{"formula": "MgPTe3", "sg": "C2/m", "xc": "HSE06 hybrid DFT", "calculated least direct gap [eV]": 1.56}
{"formula": "TaGa7Cu8O16", "sg": "P1", "xc": "HSE06 hybrid DFT", "calculated least direct gap [eV]": 2.07}
{"formula": "Nb2Y5O12", "sg": "P-1", "xc": "r2SCAN meta-GGA", "calculated least direct gap [eV]": 1.33}
{"formula": "AlZnON", "sg": "Pmc21", "xc": "HSE06 hybrid DFT", "calculated least direct gap [eV]": 3.86, "density [g/cm³]": 4.59, "energy above competing phases [meV/atom]": 9}
{"formula": "CaSO4", "sg": "Cmcm", "xc": "HSE06 hybrid DFT", "calculated least direct gap [eV]": 7.55}
{"formula": "CdSiSb2", "sg": "I-42d", "xc": "HSE06 hybrid DFT", "calculated least direct gap [eV]": 0.94}
{"formula": "Sr3Sc2O6", "sg": "I4/mmm", "xc": "HSE06 hybrid DFT", "calculated least direct gap [eV]": 4.06, "calculated band gap with spin-orbit coupling [eV]": 4.06}
{"formula": "In2PbO5", "sg": "Cmcm", "xc": "HSE06 hybrid DFT", "calculated least direct gap [eV]": 1.74}
{"formula": "Hf5K4O12", "sg": "P-3m1", "xc": "HSE06 hybrid DFT", "calculated least direct gap [eV]": 4.79, "calculated band gap with spin-orbit coupling [eV]": 4.79, "density [g/cm³]": 6.82, "energy above competing phases [meV/atom]": -15}
{"formula": "AlSnO4B", "sg": "Pnma", "xc": "HSE06 hybrid DFT", "calculated least direct gap [eV]": 3.74, "density [g/cm³]": 4.59, "energy above competing phases [meV/atom]": -9, "measured": "band gap = 3.69 eV (powder, UV/Vis diffuse reflectance)"}
{"formula": "high-temperature Ru2Ge3", "xc": "HSE06 hybrid DFT", "calculated least direct gap [eV]": 0.78, "measured": "band gap = 0.34 eV (tetragonal high-temperature phase, high-temperature phase, gap derived from resistivity, resistivity vs temperature)"}
{"formula": "Sr4LiB3N6", "sg": "Im-3m", "xc": "HSEsol", "calculated least direct gap [eV]": 4.19, "density [g/cm³]": 3.92, "energy above competing phases [meV/atom]": -40, "measured": "density = 3.797 g/cm³ (cubic, X-ray density)"}
{"formula": "Zr3PbO7", "sg": "P21/m", "xc": "HSE06 hybrid DFT", "calculated least direct gap [eV]": 4.57, "calculated band gap with spin-orbit coupling [eV]": 3.97}
{"formula": "chalcopyrite lithium indium telluride", "xc": "HSE06 hybrid DFT", "calculated least direct gap [eV]": 2.30, "calculated band gap with spin-orbit coupling [eV]": 2.01, "measured": "band gap = 1.46 eV (chalcopyrite)"}
{"formula": "erbium selenite", "sg": "P-1", "xc": "HSE06 hybrid DFT", "remark": "4f levels left out", "calculated least direct gap [eV]": 5.50, "calculated band gap with spin-orbit coupling [eV]": 5.47}
{"formula": "Bi4O4Se3", "sg": "P4/mmm", "xc": "HSE06 hybrid DFT", "calculated least direct gap [eV]": 1.38}
{"formula": "ZrCuSiAs-type ZnLaAsO", "xc": "HSE06 hybrid DFT", "calculated least direct gap [eV]": 1.35, "calculated band gap with spin-orbit coupling [eV]": 1.24, "density [g/cm³]": 6.41, "energy above competing phases [meV/atom]": -119, "measured": "band gap = 1.5 eV (tetragonal ZrCuSiAs-type, quoted from earlier work)"}
{"formula": "Ag3BO3", "sg": "R-3c", "xc": "HSE06 hybrid DFT", "calculated least direct gap [eV]": 2.36, "calculated band gap with spin-orbit coupling [eV]": 2.22}
{"formula": "AsSe2", "sg": "C2/m", "xc": "HSE06 hybrid DFT", "calculated least direct gap [eV]": 0.99, "calculated band gap with spin-orbit coupling [eV]": 0.94}
{"formula": "tin tetrahydride", "sg": "C2/c", "xc": "HSE06 hybrid DFT", "calculated least direct gap [eV]": 6.44, "calculated band gap with spin-orbit coupling [eV]": 6.01}
{"formula": "rhombohedral Al4C3", "sg": "R-3m", "xc": "r2SCAN meta-GGA", "calculated least direct gap [eV]": 2.40}
{"formula": "VInCl3", "sg": "P63cm", "xc": "HSE06 hybrid DFT", "calculated least direct gap [eV]": 3.46, "calculated band gap with spin-orbit coupling [eV]": 3.28}
{"formula": "In2SiS4", "sg": "C2/m", "xc": "HSE06 hybrid DFT", "calculated least direct gap [eV]": 1.00}
{"formula": "Zn4Se3S", "sg": "I-42m", "xc": "HSE06 hybrid DFT", "calculated least direct gap [eV]": 2.68}
{"formula": "Cu2CdGeSe2S2", "sg": "C2", "xc": "HSE06 hybrid DFT", "calculated least direct gap [eV]": 1.20}
{"formula": "CuNaSe2", "sg": "P21/c", "xc": "HSE06 hybrid DFT", "calculated least direct gap [eV]": 1.61, "calculated band gap with spin-orbit coupling [eV]": 1.17}
{"formula": "β-silicon nitride", "sg": "P63/m", "xc": "HSE06 hybrid DFT", "calculated least direct gap [eV]": 6.01, "measured": "Si3N4 (c (cubic), Fd-3m): band gap = 4.8 eV"}
{"formula": "Mo2AgTmO8", "sg": "P4/nnc", "xc": "HSE06 hybrid DFT", "remark": "4f levels left out", "calculated least direct gap [eV]": 4.32}
{"formula": "dolomite-type barium titanium borate", "xc": "HSE06 hybrid DFT", "calculated least direct gap [eV]": 4.24, "calculated band gap with spin-orbit coupling [eV]": 4.24}
{"formula": "BaBi2O4", "sg": "C2/m", "xc": "r²SCAN+rVV10", "calculated least direct gap [eV]": 3.04}
{"formula": "ScGa3N4", "sg": "Cm", "xc": "HSE06 hybrid DFT", "calculated least direct gap [eV]": 3.46, "density [g/cm³]": 5.31, "energy above competing phases [meV/atom]": 133}
{"formula": "Hg4CdTe5", "sg": "P3m1", "xc": "HSE06 hybrid DFT", "calculated least direct gap [eV]": 0.18, "calculated band gap with spin-orbit coupling [eV]": 0.00, "measured": "Hg4CdTe5 (alloy, F-43m): band gap = 0.15 eV (295 K, standard empirical value); Hg0.8Cd0.2Te (alloy, F-43m): band gap = 0.16 eV (298 K, optical absorption)"}